Computed values

TiZrBa2O6 (Fm-3m), uniaxial [111] strain of -0.5%
functional: rigid-ion Morse (force field)
ΔE vs. the undeformed cell: 0.283 meV per atom
uniaxial normal stress (compression negative): -1.298 GPa

Ag3Ru (Cmmm)
functional: DFT (PBEsol)
magnetization M: 0.19 μB/atom

Na4Br3Cl (Pm-3m), 1.5 GPa
functional: DFT (PBEsol)
CBM effective mass: 0.32 m₀

Sn2Ge3Se4Te (I4mm)
functional: PET-MAD-S 1.6 (machine-learned potential)
frequency of the lowest Γ-point optical mode (negative values denote imaginary frequencies): -109.5 cm⁻¹

MgSn3Zn2O6 (P3m1), on the lattice of MgCd3Zn2O6
functional: DFT (PBE)
average distance from each atom to its closest neighbor: 2.079 Å
avg. NN distance at the Sn site (4 neighbors): 2.298 Å

NbAlO4 (P-4m2)
functional: LAK
frequency of the lowest Γ-point optical mode (negative values denote imaginary frequencies): 66.88 cm⁻¹

LuPrSn6 (P4/mmm), -0.8% biaxial strain in the (001) plane
functional: DFT (r2SCAN)
average DOS within approximately ±0.2 eV of the Fermi level: 0.698 states/eV per atom
spin polarisation in the vicinity of the Fermi level: 34.89 %
largest local spin magnetic moment μ_spin: 2.180 Bohr magnetons

Ti2Pt2GeSi (Pmn21)
functional: DFT (PBE)
remark: doubtful: the average over energy may be far from the value at the Fermi level itself, and can even change the other way
average DOS within approximately ±0.4 eV of the Fermi level: 0.478 states/eV per atom

LaHg3 (Pm-3m)
functional: DFT (PBEsol)
average distance from each atom to its closest neighbor: 3.305 Å
lattice parameter a: 4.674 Å
avg. NN distance at the La site (12 neighbors): 3.305 Å

cubic NbKO3
functional: DFT (PBEsol)
atomic volume: 12.7 Å³ per atom
measured: NbKO3 (P4mm): volume 12.98 Å³/atom (diffraction)

Ti2Mo2CN (I-4m2), -1.2% biaxial strain in the (100) plane
functional: DFT (r2SCAN)
atomic volume: 12.5 Å³ per atom

Ti2ZrSr3O9 (P4/mmm)
functional: DFT (PBEsol)
remark: without LO-TO splitting
ω_max(Γ): 783 cm⁻¹

AlCuSb4O12 (P2/m)
functional: DFT (PBEsol)
magnetization M: 0.01 μB/atom

Li3NO4 (Pnma)
functional: MACE-MPA-0+D3(BJ) (machine-learned potential)
bulk modulus K: 66 GPa

NbMg14Na (P-6m2)
functional: MACE-MPA-0 (machine-learned potential)
atomic volume: 22.7 Å³ per atom

AlIn2As3 (I-4m2)
functional: DFT (PBE)
computed bandgap: 0.37 eV